Q: What does DFT (PBEsol) give for hexagonal As3 Cd4 Cu1 [P-6m2]?
A: The formation energy is 0.13 eV per atom.

Task: estimate the DFT (PBE) result for rhombohedral Ag2 Nb1 O6 Ta1 [R-3] (remark: doubtful: it includes the strain energy of another functional's geometry).
Answer: formation energy -1.93 eV per atom

Q: What does PET-OMat-S+D3(BJ) (machine-learned potential) give for monoclinic Cs1 In1 Te3 [P21/c]?
A: The formation energy is -0.54 eV per atom.

Q: What does PW91 give for orthorhombic Co1 S4 V1 [Cmmm]?
A: The formation energy is -0.63 eV per atom.

Q: What does RPBE give for tetragonal Ir2 Ru1 Si6 [I4/mmm]?
A: The formation energy is -0.40 eV per atom.

Q: What does PBE+U give for tetragonal Ni1 O5 Sc2 Sr1 [I4/mcm]?
A: The formation energy is -3.01 eV per atom.

Task: estimate the PET-OMat-S (machine-learned potential) result for monoclinic C3 Nb1 Ta2 [C2/m].
Answer: formation energy -0.61 eV per atom

Task: estimate the vdW-DF-cx result for rhombohedral B2 Pb1 Sc2 Se7 [R32] (remark: doubtful: it includes the strain energy of another functional's geometry).
Answer: formation energy -0.59 eV per atom

Experiment gives InSe (R3m) a formation enthalpy of -118 kJ/mol (at 298 K).
Q: What does DFT-LDA give for rock-salt InSe [Fm-3m]?
A: The formation energy is -0.47 eV per atom.

Task: estimate the r2SCAN meta-GGA result for TaNbSb2O10 [Pm].
Answer: formation energy -2.16 eV per atom

Task: estimate the PET-MAD-S 1.6 (machine-learned potential) result for Au2CuIn [P4/mmm].
Answer: formation energy -0.08 eV per atom

Q: What does DFT (PBE) give for monoclinic Ge1 Si1 Ti2 [P2/m]?
A: The formation energy is -0.49 eV per atom.

Q: What does DFT-LDA give for rhombohedral S3 Se1 Te1 Zn5 [R3m]?
A: The formation energy is -0.73 eV per atom.

Q: What does DFT (PBE) give for monoclinic Fe1 S6 Se1 Tm4 [Cm]?
A: The formation energy is -1.96 eV per atom.

Task: estimate the MACE-MPA-0 (machine-learned potential) result for rhombohedral Hf4 S7 Se1 [R3m].
Answer: formation energy -1.54 eV per atom

Task: estimate the DFT (PBEsol) result for hexagonal Ga5 Hg1 [P-6m2].
Answer: formation energy 0.05 eV per atom

Q: What does DFT (PBE) give for KBiS2 [R-3m]?
A: The formation energy is -0.81 eV per atom.

Task: estimate the r2SCAN meta-GGA result for orthorhombic O6 Pb1 Sc2 Zr1 [Pmn21] (remark: doubtful: it includes the strain energy of another functional's geometry).
Answer: formation energy -3.27 eV per atom

Task: estimate the r2SCAN meta-GGA result for tetragonal Ge1 Si7 V1 W3 [I4mm] (remark: doubtful: it includes the strain energy of another functional's geometry).
Answer: formation energy -0.27 eV per atom

Task: estimate the PET-OMat-S (machine-learned potential) result for orthorhombic B3 N4 Sc1 [Pmm2] (remark: doubtful: it includes the strain energy of another functional's geometry).
Answer: formation energy -0.51 eV per atom

Task: estimate the PBE+D3(BJ) result for trigonal Al1 B3 N3 P1 [P3m1].
Answer: formation energy -0.13 eV per atom

Q: What does SevenNet-l3i5 (machine-learned potential) give for orthorhombic P1 Sb1 Si1 Zn1 [I212121]?
A: The formation energy is -0.11 eV per atom.

Q: What does DFT-LDA give for tetragonal Mn1 N2 Pb2 [I4/mmm] (remark: doubtful: it includes the strain energy of another functional's geometry)?
A: The formation energy is 0.45 eV per atom.

Q: What does MACE-MPA-0 (machine-learned potential) give for rhombohedral Hg1 Mg1 Se2 [R3m]?
A: The formation energy is -0.73 eV per atom.

Task: estimate the DFT (PBEsol) result for NaBiSeTe [R3m].
Answer: formation energy -0.66 eV per atom

Task: estimate the DFT-LDA result for tetragonal C1 N1 Ti1 V1 [P4/mmm].
Answer: formation energy -1.27 eV per atom

Task: estimate the DFT (PBE) result for a 2D sheet of Cu1 I1.
Answer: formation energy -0.26 eV per atom

Q: What does r2SCAN meta-GGA give for SiSn [Pm-3m]?
A: The formation energy is 0.67 eV per atom.

Task: estimate the PBEsol+D3(BJ) result for rhombohedral As1 Na1 Se2 [R-3m].
Answer: formation energy -0.54 eV per atom

Task: estimate the DFT-LDA result for monoclinic Ga2 In2 Se3 Te1 [Cm].
Answer: formation energy -0.45 eV per atom

Q: What does DFT (PBEsol) give for hexagonal C6 Pd1 [P6/mmm]?
A: The formation energy is 0.32 eV per atom.

Q: What does r2SCAN meta-GGA give for trigonal S1 Se3 Te2 Zn6 [P3m1]?
A: The formation energy is -0.73 eV per atom.